DFT results

In experiments on MoN (P63mc), the shear modulus is 190 GPa (ultrasonic sound velocities). Calculations on δ2-MoN with r²SCAN yield a rigidity modulus of 236.3 GPa and a Young's modulus E of 585 GPa.